PBE0@PBE predicts that a two-dimensional crystal of BO2N (remark: doubtful) has an ionization energy of 9.1 eV. GGA-PBEsol predicts that orthorhombic In2AlN3 (Imm2, orthorhombic) (ε_[001] = -1.2%, uniaxial) has a volume of 14 Å³/atom. GGA-PBE predicts that monoclinic Ba2LaNbS6 (C2/m, monoclinic) has a volume of 27 Å³/atom. r²SCAN predicts that monoclinic Y2InAlN4 (P2/m, monoclinic) has a calculated smallest direct gap of 2.002 eV. MACE-MPA-0 (machine-learned potential) gives rhombohedral Ta5Al2C3 (R-3m, rhombohedral) (+2% equibiaxial strain in (0001)) a volume of 14 Å³/atom. LAK gives Sr-åkermanite (Sr2MgSi2O7) (P-421m) (remark: doubtful: it includes the strain energy of another functional's geometry) an energy of formation of -3.3 eV/atom. When it is measured, the formation enthalpy is -921.74 kcal/mol, or -3.3309 eV/atom (298 K). GGA-PBE predicts that orthorhombic GeSc2SeTe3 (Imm2, orthorhombic) (-2.4% equibiaxial strain in (001)) has a volume of 27 Å³/atom. rev-vdW-DF2 gives orthorhombic SnGeSeTe (Pmn21, orthorhombic) (ε_[100] = -0.75%, uniaxial) a longest distance from Sn to its first shell of neighbours of 3.466 Å and a mean transverse strain of 0.285 %. GGA-PBE gives tetragonal WPtS4 (I-4, tetragonal) a density of states within about 0.2 eV of the Fermi level of 0.481 states/eV per atom. SevenNet-0 (machine-learned potential) predicts that orthorhombic W3VGeSi7 (Imm2, orthorhombic) has an energy of formation of -0.4 eV/atom. GGA-PBEsol predicts that tetragonal TiWRh2 (P4/mmm, tetragonal) has a volume of 14 Å³/atom. r²SCAN predicts that Hf3Nb2O10 (I4/mmm) (-1.2% biaxial strain in the (001) plane) has a calculated band gap of 0.0 eV. GGA-PBEsol predicts that rhombohedral Sc2GaAlO6 (R3, rhombohedral) has an energy of formation of -3.0 eV/atom. GGA-PBEsol predicts that cubic CaMgGe (F-43m, cubic) (-2% equibiaxial strain in (111)) has an energy relative to the unstrained cell of 5.866 meV/atom and a mean in-plane stress, positive in tension of -1.827 GPa. GGA-PBE predicts that trigonal YGaN2 (P3m1, trigonal) (+1.2% equibiaxial strain in (0001)) has a calculated band gap of 0.8 eV. PET-OMAD-S (machine-learned potential) gives monoclinic Al2B3N4P (Cm, monoclinic) (remark: without LO-TO splitting) a top optical phonon of 976 cm-1. LDA gives cubic MgIn3 (Pm-3m, cubic) a density of states within about 0.2 eV of the Fermi level of 0.375 states/eV per atom and a mean Fermi velocity of 13.01 10⁵ m/s. HSE06@PBE predicts that hexagonal ZnTe (P63mc, hexagonal) has a calculated band gap of 1.9 eV. In experiments on ZnTe (P63mc), the band gap is 2.3 eV (nanostructure, micro-photoluminescence of single nanowires at room temperature). GGA-PBE predicts that cubic AlB3P4 (P-43m, cubic) (ε_[111] = +1.5%, uniaxial) has an energy relative to the unstrained cell of 2.626 meV/atom and a uniaxial stress, positive in tension of 3.987 GPa. GGA-PBE gives LuIn3 (Pm-3m) a volume of 25 Å³/atom. Measurements on it find a volume of 23.59 Å³/atom (diffraction). rSCAN predicts that trigonal Sn4SSe7 (P3m1, trigonal) (remark: doubtful: it includes the strain energy of another functional's geometry) has an energy of formation of -0.4 eV/atom. GGA-PBEsol predicts that orthorhombic HfZr2TiO8 (C222, orthorhombic) (shear strain of +1.5% between the [010] and [100] directions) has a lowest optical phonon at the zone centre (negative if imaginary) of 91.25 cm⁻¹, a mean electronic relative permittivity of 4.873 and a long-wavelength refractive index (mean over directions) of 2.208. SevenNet-l3i5 (machine-learned potential) gives tetragonal Y2PtZn (P4/mmm, tetragonal) (+0.5% equibiaxial strain in (001)) a lowest optical phonon at the zone centre (negative if imaginary) of 67.30 cm⁻¹. r²SCAN predicts that zinc-blende BP (F-43m) (-1.5% biaxial strain in the (111) plane) has an energy relative to the unstrained cell of 8.380 meV/atom and a mean in-plane stress, positive in tension of -7.415 GPa. LDA predicts that hexagonal SnMgSSe (P-6m2, hexagonal) (at a pressure of 4 GPa) has a density of states within about 0.2 eV of the Fermi level of 0.325 states/eV per atom. PBE+D3(BJ) predicts that trigonal Bi5SbSe6 (P3m1, trigonal) has a volume of 29 Å³/atom. rVV10 gives PbSiP2 (R3m) (at 2 GPa) a change in volume of -5.376 %. rev-vdW-DF2 gives trigonal PtGeSb2Te5 (P3m1, trigonal) (-0.75% equibiaxial strain in (0001)) a lattice constant a of 4.129 Å, a lattice constant c of 17.08 Å, a density of 7.567 g/cm³, a mean distance to the nearest neighbour of 2.900 Å, a shortest distance from Pt to its first shell of neighbours of 2.764 Å and a longest distance from Pt to its first shell of neighbours of 2.765 Å. r²SCAN gives A15 Cr3Ir (ε_[110] = -1.6%, uniaxial) a volume of 12 Å³/atom. In experiments on unstrained Cr3Ir (Pm-3n), the volume is 12.85 Å³/atom (diffraction). GGA-PBE gives orthorhombic CsAuCuBr3 (Ama2, orthorhombic) a volume of 35 Å³/atom. MACE-MPA-0 (machine-learned potential) predicts that Hf2GeSiO8 (I-4) has an elastic constant C44 of 76.52 GPa, a Poisson's ratio (Hill average) of 0.311, a longitudinal speed of sound in a polycrystal of 6.669 km/s, a transverse speed of sound in a polycrystal of 3.493 km/s and an elastic Debye temperature of 535.5 K. GGA-PBEsol predicts that trigonal CaMgTe2 (P3m1, trigonal) (+1.2% equibiaxial strain in (0001)) has a volume of 38 Å³/atom.